Pb4AuRh (space group I422) ((001) in-plane biaxial strain of -1%) was studied in DFT-PBE, where its average DOS within approximately ±0.2 eV of the Fermi level equals 0.528 states/eV per atom, its strain energy equals 1.831 meV/atom and its direction-averaged in-plane stress σip (positive for tension) equals -1.065 GPa. Within PET-OMAD-S (machine-learned potential), SnAgCa2 (space group Amm2) is found to have a K0 of 37 GPa. Cs2Ge2Cl3Br3 (space group Cm) (at 2 GPa) was studied in HSE06@PBE, where its computed bandgap energy equals 0.6 eV. SnMgSi2O7 (space group C2) (under +1.12% shear between [001] and [010]) was studied in DFT-PBE, where its average nearest-neighbour interatomic distance equals 1.716 angstrom, its distance from oxygen to the closest atom in its first coordination shell equals 1.620 angstrom and its maximum first-shell bond length around oxygen equals 1.657 angstrom. Ge3Si3N8 (space group P-6) (+0.5% uniaxial strain along [0001]) was studied in HSE06@PBE, where its computed bandgap energy equals 4.7 eV. Ge2ZrTiO6 (space group I4mm) was studied in DFT-PBE (remark: doubtful: it relaxed to a cell whose proportions differ from the given one's by over 8%; without LO-TO splitting), where its highest Γ-point phonon frequency equals 842 1/cm. NiPtFe (space group P3m1) ((0001) in-plane biaxial strain of +3%) was studied in DFT-PBEsol, where its a-axis lattice constant equals 2.720 angstrom, its unit cell dimension c equals 6.115 angstrom, its density ρ equals 13.13 g cm⁻³, its average nearest-neighbour interatomic distance equals 2.500 angstrom, its distance from platinum to the closest atom in its first coordination shell equals 2.632 angstrom and its maximum first-shell bond length around platinum equals 2.720 angstrom. TaInN2F2 (space group P-4m2) was studied in DFT-PBE, where its density ρ equals 8.381 g cm⁻³, its average nearest-neighbour interatomic distance equals 2.098 angstrom, its a-axis lattice constant equals 3.630 angstrom, its unit cell dimension c equals 5.439 angstrom and its avg. NN distance at the In site (4 neighbors) equals 2.131 angstrom. matlockite-type BaFCl (at 4.5 GPa) was studied in DFT-PBEsol, where its CBM effective mass equals 0.51 m_e. CdBi2S4 (space group I-42d) was studied in DFT-PBE, where its hole effective mass mh* harmonically averaged over directions equals 0.719 m_e. Within MACE-MPA-0 (machine-learned potential), Pd2Zn (space group Cmcm) (at 8 GPa) is found to have a volume per atom of 14 Å³ per atom. Nb2TaZrN4 (space group R-3m) was studied in MACE-MPA-0 (machine-learned potential), where its enthalpy of formation equals -1.1 eV atom⁻¹. WCuBa2O6 (space group Fm-3m) (under +2.4% shear between [110] and [001]) was studied in DFT-PBEsol (remark: doubtful), where its average DOS within approximately ±0.2 eV of the Fermi level equals 0.211 states/eV per atom, its largest local magnetic moment (spin contribution) equals 0.611 Bohr magnetons and its strain energy equals 1.921 meV/atom. Within DFT-r2SCAN, an isolated sheet of GaTe is found to have an enthalpy of formation of -0.4 eV atom⁻¹. Within rVV10, PtMoSe4 (space group P2/m) (remark: not the ground state) is found to have a density ρ of 7.536 g cm⁻³, an average nearest-neighbour interatomic distance of 2.577 angstrom, an a-axis lattice constant of 5.583 angstrom, a unit cell dimension b of 3.612 angstrom, a unit cell dimension c of 6.633 angstrom and an angle β between the conventional lattice vectors a and c of 91.12 deg. In2CaSbP (space group P6_3mc) was studied in DFT-PBE, where its G_Hill equals 23.82 GPa, its Young's modulus E in the Hill approximation equals 59.98 GPa, its single-crystal elastic constant C11 equals 73.86 GPa, its single-crystal elastic constant C12 equals 24.03 GPa, its single-crystal elastic constant C13 equals 26.02 GPa and its single-crystal elastic constant C33 equals 73.82 GPa. In2Mg2Ba4Si3Ge (space group Fmm2) (ε_[001] = +1%, uniaxial) was studied in DFT-PBEsol, where its volume per atom equals 30 Å³ per atom. Cs2MnS2 (space group Ibam) was studied in DFT-PBEsol (remark: not the ground state), where its largest local magnetic moment (spin contribution) equals 4.187 Bohr magnetons. Within DFT-r2SCAN, SnGeSeTe (space group P4mm) (remark: doubtful: the gap is so narrow that the bands may be inverted) is found to have a CBM effective mass of 0.14 m_e. Within DFT-PBE, body-centered cubic Au (remark: doubtful) is found to have a volume per atom of 18 Å³ per atom. In experiments on Au (Fm-3m), the volume is 16.88 Å³/atom (293 K, diffraction). Zn3MgS4 (space group Pm) was studied in HSE06@PBE, where its computed bandgap energy equals 3.5 eV. In experiments on Zn0.75Mg0.25S (alloy, P63mc), the band gap is 3.95 eV (film, 300 K, optical transmission). A15 PbV3 was studied in MS2, where its volume per atom equals 15 Å³ per atom. Experimentally, PbV3 (Pm-3n) has a volume of 15.04 Å³/atom (diffraction). SrRuO3 (space group P4/mmm) was studied in DFT-PBEsol, where its net magnetic moment μ equals 0.0 Bohr magnetons per atom. Experimentally, SrRuO3 (orthorhombic perovskite, Pnma) has a saturation moment per atom of 0.28 μB. Within CHGNet 0.3.0 (machine-learned potential), SnSi7 (space group Amm2) ((001) plane strained biaxially by +2%, remaining dimensions unchanged) is found to have a strain energy of 6.611 meV/atom and a direction-averaged in-plane stress σip (positive for tension) of 2.193 GPa. Within DFT-PBEsol, FeAl (space group Pm-3m) is found to have an average DOS within approximately ±0.2 eV of the Fermi level of 1.071 states/eV per atom, a ⟨vF⟩ of 3.213 10⁵ m/s, a spin polarization P close to the Fermi level of -72.64 % and a largest local magnetic moment (spin contribution) of 0.734 Bohr magnetons. When it is measured, the ordered moment is 0 μB (for Fe). Within rev-vdW-DF2, Ge2Sc2Te5 (space group R3m) is found to have a volume per atom of 29 Å³ per atom. CuCa2O2Cl2 (space group I4/mmm) ((001) in-plane biaxial strain of +1.2%) was studied in PET-OMAD-S (machine-learned potential), where its strain energy equals 2.691 meV/atom and its direction-averaged in-plane stress σip (positive for tension) equals 2.280 GPa. MgSiP2 (space group R-3m) was studied in DFT-PBEsol, where its enthalpy of formation equals -0.3 eV atom⁻¹. Within B3LYP, GeSiO4 (space group F-43m) (at 1.5 GPa) is found to have a computed smallest direct gap of 6.551 eV. Within DFT-PBE, Na2OsCl3Br3 (space group Fmm2) (remark: doubtful: it includes the strain energy of another functional's geometry) is found to have an enthalpy of formation of -0.9 eV atom⁻¹. Ni3FeB3 (space group Cc) ((001) in-plane biaxial strain of -1.6%) was studied in SevenNet-l3i5 (machine-learned potential), where its volume per atom equals 8 Å³ per atom. Within rev-vdW-DF2, InB2N3 (space group C2/m) is found to have a density ρ of 4.775 g cm⁻³, an average nearest-neighbour interatomic distance of 1.565 angstrom, an a-axis lattice constant of 13.30 angstrom, a unit cell dimension b of 2.670 angstrom, a unit cell dimension c of 7.705 angstrom and an angle β between the conventional lattice vectors a and c of 114.9 deg.